When aluminum diboride (AlB$_{2}$) (P6/mmm, no. 191) (+0.5% uniaxial strain along [0001]) is calculated with LDA, the calculated band gap is 0.00 eV. We ran HSE06 on PdSr$_{2}$H$_{4}$ (I4/mmm, no. 139) and found that its calculated band gap is 1.40 eV. When Sr4NBiO (I4mm) is calculated with r²SCAN+D3(BJ), the calculated band gap is 0.77 eV. When Sn$_{3}$Ti$_{2}$S$_{7}$Se$_{3}$ (P3m1, no. 156) is calculated with rVV10 (remark: doubtful: the gap is so narrow that the bands may be crossed or inverted), the calculated band gap is 0.14 eV. We ran HSE06 on Bi$_{3}$Sb$_{3}$WO$_{12}$ (R3, no. 146) and found that its calculated band gap is 3.41 eV. When TlCuSe$_{2}$ (P-4m2, no. 115) (on the lattice of CuInSe2) is calculated with ωB97X, the calculated band gap is 3.60 eV. When Sn$_{2}$HfO$_{6}$ (P-31m, no. 162) (+2.4% uniaxial strain along [0001]) is calculated with LC-ωPBE, the calculated band gap is 10.74 eV. When Mn$_{4}$SSe$_{3}$ (Cm, no. 8) is calculated with r²SCAN (remark: not the ground state), the calculated band gap is 0.77 eV. When Mg2TaO3 (P-3m1) is calculated with r²SCAN, the calculated band gap is 0.00 eV. We ran LDA on TaNbCo6Al4 (I4/mmm) (-2.25% biaxial strain in the (001) plane, other dimensions held) and found that its calculated band gap is 0.00 eV. We ran M06-SX on CaMgRa$_{2}$Se$_{4}$ (P2/m, no. 10) (on the lattice of Ba2MgCaSe4) and found that its calculated band gap is 2.60 eV. When SnZr$_{2}$S$_{5}$Se (P3m1, no. 156) is calculated with r²SCAN+rVV10, the calculated band gap is 0.75 eV. When RuLaSi3 (I4mm) is measured, the band gap is 0 eV (a metal, no gap). We ran LAK on RuLaSi$_{3}$ (I4mm, no. 107) and found that its calculated band gap is 0.00 eV. When InHf$_{2}$S (R3m, no. 160) is calculated with BLYP, the calculated band gap is 0.00 eV. We ran PBEsol on NbNi (Pmma) and found that its calculated band gap is 0.00 eV. Experimentally, Ti0.25Zr0.75 (alloy, α (hcp), P63/mmc) has a band gap of 0 eV (a metal, no gap). We ran N12-SX on Zr$_{3}$Ti (Pm-3m, no. 221) and found that its calculated band gap is 0.00 eV. We ran HSE06 on Ti3Pt3PbSi2 (Imm2) (on the lattice of Ti3Pt3GeSi2) and found that its calculated band gap is 1.60 eV. When Zr$_{3}$C$_{2}$P (P6$_{3}$/mmc, no. 194) is calculated with HSE06, the calculated band gap is 0.00 eV. We ran vdW-DF-C09 on Al$_{5}$NAs$_{2}$PSb (Cm, no. 8) and found that its calculated band gap is 0.00 eV. We ran DD-RSH-CAM on tetragonal CHN and found that its calculated band gap is 11.48 eV. We ran HSE06 on HfGeO4 (I41/amd) and found that its calculated band gap is 6.25 eV. When NiPtLa (Imma, no. 74) is calculated with r²SCAN, the calculated band gap is 0.00 eV. When ZnCsAs (P6$_{3}$/mmc, no. 194) is calculated with HSE06, the calculated band gap is 1.13 eV. Experimentally, unstrained Li2O (Fm-3m) has a band gap of 8.0 eV (single crystal). We ran WC on lithia (Li$_{2}$O) (P4$_{2}$/mnm, no. 136) (+3% biaxial strain in the (001) plane, other dimensions held) and found that its calculated band gap is 3.06 eV.